Computed values

According to PW91, hexagonal ZrAl<sub>2</sub> (zirconium dialuminide) (P6/mmm) (remark: doubtful) has a density of states within about 0.2 eV of the Fermi energy of 0.393 states/eV per atom.

At the DFT-PBEsol level, beta-lithium aluminide (Fd-3m) shows a density of states within about 0.2 eV of the Fermi energy of 0.180 states/eV per atom, an average v<sub>F</sub> of 5.512 10⁵ m/s, a Drude plasma energy ħω_p averaged over directions of 3.056 eV and a direction-averaged ρλ of 30.49 10⁻¹⁶ Ω m².

At the DFT-r2SCAN level, gamma-TiAl (P4/mmm) (at 15 GPa) shows a density of states within about 0.2 eV of the Fermi energy of 0.743 states/eV per atom, an average v<sub>F</sub> of 4.323 10⁵ m/s, a Drude plasma energy ħω_p averaged over directions of 5.378 eV, an unscreened plasma energy in the basal plane of 5.556 eV, an intraband plasma frequency ω<sub>p</sub> (E ∥ c) of 5.004 eV and a direction-averaged ρλ of 8.326 10⁻¹⁶ Ω m².

At the DFT-r2SCAN level, Ti (P6/mmm) (+1.5% shear strain between [11-20] and [0001]) shows a density of states within about 0.2 eV of the Fermi energy of 0.809 states/eV per atom, an average v<sub>F</sub> of 2.161 10⁵ m/s, a Drude plasma energy ħω_p averaged over directions of 2.713 eV, a direction-averaged ρλ of 19.69 10⁻¹⁶ Ω m², an energy difference ΔE with respect to the unstrained lattice of 0.779 meV per atom and a shearing stress of 0.969 GPa. Experiment gives unstrained Ti (P63/mmc) a plasma energy of 2.52 eV (Drude fit by eye to infrared optical constants).

According to DFT-PBE, face-centered cubic aluminum ((111) biaxial strain, ε<sub>∥</sub> = +1.6%, ε<sub>⊥</sub> = 0) has a density of states within about 0.2 eV of the Fermi energy of 0.397 states/eV per atom, an average v<sub>F</sub> of 14.99 10⁵ m/s, a Drude plasma energy ħω_p averaged over directions of 12.51 eV, an unscreened plasma energy in the basal plane of 12.57 eV, an intraband plasma frequency ω<sub>p</sub> (E ∥ c) of 12.38 eV and a direction-averaged ρλ of 4.972 10⁻¹⁶ Ω m². In experiments on unstrained Al (Fm-3m), the plasma energy is 12.5 eV (298 K, intraband Drude strength, optical), the plasma energy is 15.1 eV (Drude plasma energy) and the product of resistivity and mean free path is 7.6 10⁻¹⁶ Ω m² (single crystal, by Fuchs' model, residual resistivity against thickness). In experiments on unstrained Al (fcc, Fm-3m), the plasma energy is 14.75 eV (optical).

According to DFT (LDA), hexagonal LaI (lanthanum monoiodide) (P6<sub>3</sub>/mmc) has a density of states within about 0.2 eV of the Fermi energy of 0.405 states/eV per atom and an average v<sub>F</sub> of 4.090 10⁵ m/s.

According to WC, AuIn2 (Fm-3m) has a density of states within about 0.2 eV of the Fermi energy of 0.350 states/eV per atom and an average v<sub>F</sub> of 11.22 10⁵ m/s.

At the SCAN level, cubic niobium-tin shows a density of states within about 0.2 eV of the Fermi energy of 1.379 states/eV per atom.

According to WC, hexagonal BeTaSi (P6<sub>3</sub>/mmc) has a density of states within about 0.2 eV of the Fermi energy of 0.322 states/eV per atom.

At the SCC-DFTB (tight binding) level, bcc silver shows a density of states within about 0.2 eV of the Fermi energy of 0.350 states/eV per atom, an average v<sub>F</sub> of 11.50 10⁵ m/s and an energy relative to the face-centred cubic (fcc) structure of 13.22 meV per atom.

At the rev-vdW-DF2 level, ZrTiC (R3m) shows a density of states within about 0.2 eV of the Fermi energy of 0.555 states/eV per atom and an average v<sub>F</sub> of 3.184 10⁵ m/s.

According to DFT-r2SCAN, trigonal InAuCuSn (P3m1) has a density of states within about 0.2 eV of the Fermi energy of 0.314 states/eV per atom and an average v<sub>F</sub> of 11.04 10⁵ m/s.

At the DFT-PBE level, hcp cadmium (sheared by +4.5% between the [0001] and [11-20] axes) shows a density of states within about 0.2 eV of the Fermi energy of 0.306 states/eV per atom, an average v<sub>F</sub> of 12.11 10⁵ m/s, an energy difference ΔE with respect to the unstrained lattice of 0.514 meV per atom and a shearing stress of 0.310 GPa.

According to DFT-r2SCAN, tetragonal WMoGe<sub>4</sub> (P4/mmm) has a density of states within about 0.2 eV of the Fermi energy of 0.194 states/eV per atom, a Drude plasma energy ħω_p averaged over directions of 2.439 eV, an unscreened plasma energy in the basal plane of 2.227 eV, an intraband plasma frequency ω<sub>p</sub> (E ∥ c) of 2.816 eV, a direction-averaged ρλ of 47.70 10⁻¹⁶ Ω m² and a basal-plane resistivity scaling figure of merit (ρ<sub>0λ</sub>) of 57.08 10⁻¹⁶ Ω m².

At the DFT-PBEsol level, trigonal MoHfC<sub>2</sub> (P-3m1) shows a density of states within about 0.2 eV of the Fermi energy of 0.395 states/eV per atom, an average v<sub>F</sub> of 3.333 10⁵ m/s, a Hill shear modulus of 156.2 GPa, an isotropic Young's modulus in the Voigt–Reuss–Hill (VRH) scheme of 394.9 GPa, a single-crystal elastic constant C11 of 479.7 GPa and a single-crystal elastic constant C12 of 125.9 GPa.

At the WC level, cubic NaHg<sub>2</sub> (Fd-3m) (at the lattice parameters of NaAg<sub>2</sub>) shows a density of states within about 0.2 eV of the Fermi energy of 0.314 states/eV per atom.

According to DFT-PBE, tetragonal CsBi (P4/mmm) has a density of states within about 0.2 eV of the Fermi energy of 0.487 states/eV per atom and an average v<sub>F</sub> of 8.049 10⁵ m/s.

At the DFT-PBEsol level, tetragonal PbH<sub>2</sub> (lead dihydride) (P4<sub>2</sub>/mnm) shows a density of states within about 0.2 eV of the Fermi energy of 0.139 states/eV per atom, a single-crystal elastic constant C11 of 31.79 GPa, a single-crystal elastic constant C12 of 32.14 GPa, a single-crystal elastic constant C13 of 29.15 GPa, a single-crystal elastic constant C33 of 84.08 GPa and a single-crystal elastic constant C44 of 11.17 GPa.

According to DFT-PBE, tetragonal TiHfCO (P4/mmm) has a density of states within about 0.2 eV of the Fermi energy of 0.398 states/eV per atom and an average v<sub>F</sub> of 6.107 10⁵ m/s.

According to DFT-PBE, hexagonal AuPd<sub>2</sub>Sn (P-6m2) has a density of states within about 0.2 eV of the Fermi energy of 0.332 states/eV per atom and an average v<sub>F</sub> of 6.594 10⁵ m/s.

At the DFT-PBE level, Ti2IrAl (P4/mmm) shows a density of states within about 0.2 eV of the Fermi energy of 1.003 states/eV per atom and an average v<sub>F</sub> of 3.127 10⁵ m/s.

According to DFT-PBE, fcc Ca (Fm-3m) (-1% biaxial strain in the (111) plane) has a density of states within about 0.2 eV of the Fermi energy of 1.185 states/eV per atom, an average v<sub>F</sub> of 4.038 10⁵ m/s, a Drude plasma energy ħω_p averaged over directions of 4.411 eV, an unscreened plasma energy in the basal plane of 4.375 eV, an intraband plasma frequency ω<sub>p</sub> (E ∥ c) of 4.482 eV and a direction-averaged ρλ of 11.40 10⁻¹⁶ Ω m².

According to DFT-PBEsol, Pt2Si (I4/mmm) (at 1.5 GPa) has a density of states within about 0.2 eV of the Fermi energy of 0.247 states/eV per atom, an average v<sub>F</sub> of 10.50 10⁵ m/s, a Drude plasma energy ħω_p averaged over directions of 7.248 eV, an unscreened plasma energy in the basal plane of 6.044 eV, an intraband plasma frequency ω<sub>p</sub> (E ∥ c) of 9.195 eV and a direction-averaged ρλ of 10.88 10⁻¹⁶ Ω m².

At the optB88-vdW level, trigonal AgCuAl<sub>2</sub> (P3m1) (remark: doubtful) shows a density of states within about 0.2 eV of the Fermi energy of 0.275 states/eV per atom.

At the DFT (LDA) level, tetragonal IrO<sub>2</sub> (iridium oxide) (P4<sub>2</sub>/mnm) (-1.5% (100) biaxial strain) shows a density of states within about 0.2 eV of the Fermi energy of 0.469 states/eV per atom.

At the PBE+D3 level, hexagonal AgSb (P-6m2) shows a density of states within about 0.2 eV of the Fermi energy of 0.397 states/eV per atom and an average v<sub>F</sub> of 11.55 10⁵ m/s.

At the DFT-r2SCAN level, fcc gold (at 8 gigapascals) shows a density of states within about 0.2 eV of the Fermi energy of 0.262 states/eV per atom, an average v<sub>F</sub> of 14.43 10⁵ m/s, a Drude plasma energy ħω_p averaged over directions of 9.351 eV and a direction-averaged ρλ of 8.255 10⁻¹⁶ Ω m². As measured, Au (Fm-3m) at ambient pressure has a plasma energy of 8.6 eV (Drude fit to optical data).

At the DFT-PBEsol level, AlB2-type yttrium diboride (at 3 gigapascals) shows a density of states within about 0.2 eV of the Fermi energy of 0.330 states/eV per atom, an average v<sub>F</sub> of 5.985 10⁵ m/s, a Drude plasma energy ħω_p averaged over directions of 5.316 eV, an unscreened plasma energy in the basal plane of 5.543 eV, an intraband plasma frequency ω<sub>p</sub> (E ∥ c) of 4.829 eV and a direction-averaged ρλ of 11.08 10⁻¹⁶ Ω m².

At the PW91 level, B1 scandium nitride (+1.5% (001) biaxial strain) shows a density of states within about 0.2 eV of the Fermi energy of 0.020 states/eV per atom, an energy difference ΔE with respect to the unstrained lattice of 6.370 meV per atom and a half-trace of the in-plane stress tensor (compression negative) of 5.972 GPa.

According to DFT-r2SCAN, A15 V<sub>3</sub>Ir (remark: doubtful) has a density of states within about 0.2 eV of the Fermi energy of 0.597 states/eV per atom.

At the WC level, TaC2 (P6/mmm) (on the lattice of TaB2) shows a density of states within about 0.2 eV of the Fermi energy of 0.481 states/eV per atom and an average v<sub>F</sub> of 7.925 10⁵ m/s.

At the DFT-PBE level, face-centered cubic rhodium shows a density of states within about 0.2 eV of the Fermi energy of 1.374 states/eV per atom and an average v<sub>F</sub> of 5.817 10⁵ m/s.